DFT results

- triclinic CdCu₂PbS₃Se (P1, No. 1): DFT-r2SCAN computed band gap 0.00 eV
- monoclinic MnNi₂ (C2/m, No. 12), +1.5% [010] uniaxial strain: MEAM (force field) energy relative to the unstrained cell 1.366 meV/atom, uniaxial stress, positive in tension 2.493 GPa
- cubic AuRh₇ (Fm-3m, No. 225): LDA+SOC (remark: doubtful: it includes the strain energy of another functional's geometry) formation energy 0.12 eV/atom
- orthorhombic CO₂ (Pnma, No. 62), pressure: 1 GPa: r2SCAN+D4 volume 12.7 Å³/atom; vs experiment: CO2 (Pa-3) at ambient pressure: volume = 14.82 Å³/atom (150 K, diffraction)
- cubic Br₆K₂Os, +1% [111] uniaxial strain: DFT-r2SCAN lattice constant a 10.37 Å, density 4.462 g/cm³, mean distance to the nearest neighbour 2.749 Å, shortest distance from Os to its first shell of neighbours 2.491 Å, longest distance from Os to its first shell of neighbours 2.491 Å, mean transverse strain -0.228 %; vs experiment: unstrained Br6K2Os (K2PtCl6 type, Fm-3m): a = 10.3 Å
- Ir2PdSi2 (P4/mbm): DFT-PBEsol formation energy -0.60 eV/atom
- orthorhombic CuInNi (Imma, No. 74), pressure: 4.5 GPa: PBEsol+DMFT largest lasting moment of a d shell in the paramagnet 0.077 μB, largest instantaneous moment of a d shell 0.980 μB, mass enhancement of the quasiparticles 1.305
- cubic ErNiSb (F-43m, No. 216), fixed ErNiBi cell: DFT (LDA) net magnetic moment 0.92 μB/atom
- trigonal Cd₂Hg₂SSe₃ (P3m1, No. 156): ωB97X computed band gap 4.72 eV
- trigonal C₅Nb₂Si₂Zr (P3m1, No. 156), P3m1 ordering, 30% unlike pairs: DFT-HSE06 (remark: doubtful: it includes the strain energy of another functional's geometry) formation energy -0.01 eV/atom
- Ag2Cu4Pt (Imm2), +3.6% uniaxial strain along [100]: DFT-r2SCAN longest distance from Ag to its first shell of neighbours 3.084 Å, mean transverse strain -1.540 %
- triclinic Br₄HgIn (P-1, No. 2): rev-vdW-DF2 volume 33.1 Å³/atom
- triclinic C₈H₂₂N₂O₂₀ (P-1, No. 2): r2SCAN+D3(BJ) (remark: doubtful) hole mass (harmonic mean over directions) 6.429 m_e
- tetragonal F₂Xe (I4/mmm, No. 139): HSE06+D3(BJ) computed smallest direct gap 4.448 eV
- orthorhombic CaIrPb₂ (Cmcm, No. 63), biaxial ε∥ = +2%, (001) plane: PET-OMAD-S (machine-learned potential) energy relative to the unstrained cell 3.769 meV/atom, mean in-plane stress, positive in tension 1.188 GPa
- cubic AgNi₄Ti (F-43m, No. 216), pressure: 10 GPa: DFT-PBEsol computed band gap 0.00 eV